Calculated properties

Compound, Symmetry, System, Functional, Result, lab value
AgCuAl2Te4, I-4, -, an optimally tuned hybrid with spin-orbit coupling, calculated band gap 2.27 eV, -
orthorhombic perovskite NdGaO3, -, -, DFT (r2SCAN), shear modulus 90 GPa; Young's modulus 232 GPa, "shear modulus = 92.4 GPa (77 K, ultrasonic elastic constants)"
Ba2CuO2Cl, R-3m, -, hybrid DFT (HSE06), static dielectric constant 8.4, -
Y3Ag4Sn4, C2/m, -, DFT (r2SCAN), net magnetic moment 0.00 μB per atom, -
TaNb4C4, C2/m, -, DFT (r2SCAN), net magnetic moment 0.00 μB per atom, -
Y3Te4, C2/m, -, r2SCAN+rVV10, formation energy -1.64 eV per atom, -
TiW5, Cmmm, (0 1 0) face, DFT (r2SCAN), surface energy 3.22 J/m², -
ScHf, Pmma, -, DFT (r2SCAN), formation energy 0.05 eV per atom, -